## rhombohedral GaAlPAs (R3m), under biaxial strain of +1% in the (11-20) plane
LDA results
volume per atom: 21.4 A^3/atom

## AlH3 (R-3c), -2.4% biaxial strain in the (0001) plane
HSEsol results
calculated bandgap energy: 3.28 eV
observed: unstrained AlH3 (R-3c): optical gap 3.72 eV (powder, UV-vis diffuse reflectance absorption edge)

## cubic Ba2OsInO6 (Fm-3m)
MACE-MPA-0 (machine-learned potential) results
remark: not the ground state
modulus of rigidity (Hill average): 65.38 GPa
E_VRH: 168.3 GPa
elastic stiffness coefficient c11: 218.6 GPa
elastic stiffness coefficient c12: 88.21 GPa
elastic stiffness coefficient c44: 65.52 GPa
ν (Hill average): 0.287

## Sn3GeO8 (Pmmm)
PBE0@PBE results
calculated bandgap energy: 2.88 eV

## trigonal Pb3SiC2 (P3m1), external pressure of 3 GPa
PBE results
electronic density of states near the Fermi level (within about 0.2 eV): 0.343 states/eV per atom

## C (Fd-3m)
PBEsol results
average electronic part of the relative permittivity: 5.868
static refractive index n(0) averaged over directions: 2.422
ne − no: 0.000
observed: electronic permittivity 5.5 (diamond, 300 K), refractive index 2.42 (diamond, visible light); C (graphite, P63/mmc): size of the birefringence 0.5 (single crystal)

## tetragonal Sn2P (I41/amd), under biaxial strain of +0.75% in the (001) plane
PBE results
volume per atom: 24.8 A^3/atom

## Rb3TaO8 (I-42m)
HSE06@PBE results
calculated bandgap energy: 5.85 eV